First-principles data

compound	space group	method	remark	volume per atom [Å³ per atom]	lab value
Ge3 Lu5	P63/mcm	PBE+D3	-	22.3	-
magnesium chromite	Fd-3m	DFT (LDA)	-	9.8	volume = 10.32 Å³/atom (293 K, diffraction)
MAX-phase V2GeC	-	vdW-DF-cx	-	11.6	-
rhombohedral bismuth iodide	-	AM05	it relaxed far from the starting structure	78.9	volume = 42.23 Å³/atom (diffraction)
Bi1 Eu1 O9 W2	Pnma	r²SCAN+D4	-	14.0	volume = 13.99 Å³/atom (293 K, diffraction)
titanium(II) bromide	P-3m1	revPBE	-	36.1	-
O11 Pb2 Se2 V2	P-1	r²SCANh	-	14.1	volume = 14.04 Å³/atom (293 K, diffraction)
Mo1 O7 Se1 Zn2	P21	r²SCANh	-	13.8	volume = 13.87 Å³/atom (293 K, diffraction)
L21 Ru2VGe	-	BEEF-vdW	-	13.8	-
cubic Laves phase LaPt2	-	revPBE	-	20.6	volume = 19.43 Å³/atom (diffraction)
scandium trifluoride	Pm-3m	optB88-vdW	-	16.5	volume = 16.15 Å³/atom (300 K, diffraction)
delta-molybdenum mononitride	P63mc	optB88-vdW	-	10.2	volume = 10.01 Å³/atom (diffraction)
cubic perovskite KMnF3	Pm-3m	B3LYP	-	15.2	volume = 14.65 Å³/atom (293 K, diffraction)
terbium tetraboride	P4/mbm	BEEF-vdW	-	10.2	volume = 10.25 Å³/atom (diffraction)
rock-salt CrN	Fm-3m	vdW-DF3-opt2	-	8.6	volume = 8.92 Å³/atom (diffraction)
Ga3 Sc5	P63/mcm	revPBE+D3	-	20.0	-